Computed values

DFT (PBEsol) run on M-yttrium tantalate finished: volume = 12.1 Å³ per atom; vs measured: YTaO4 (P2/c): volume 12.22 Å³/atom (diffraction)
MS1 run on Be2SnSiAs4 (I-4) finished: volume = 20.7 Å³ per atom
HSE06+D3 run on LaBiO2I2 (P4mm) finished: volume = 25.9 Å³ per atom
MACE-MPA-0 (machine-learned potential) run on BaPd8P2 (C2/m) finished: volume = 17.2 Å³ per atom
DFT (PBEsol) run on La4AgPdNi6As8 (I-42m) finished: volume = 17.3 Å³ per atom
DFT (PBEsol) run on Mn2ZnC (R-3m) finished: volume = 10.6 Å³ per atom
PET-OMat-S (machine-learned potential) run on In4BiP3 (Imma) finished: volume = 31.1 Å³ per atom
HSE06+D3 run on Zr4N4AtI3 (Fmm2) finished: volume = 24.9 Å³ per atom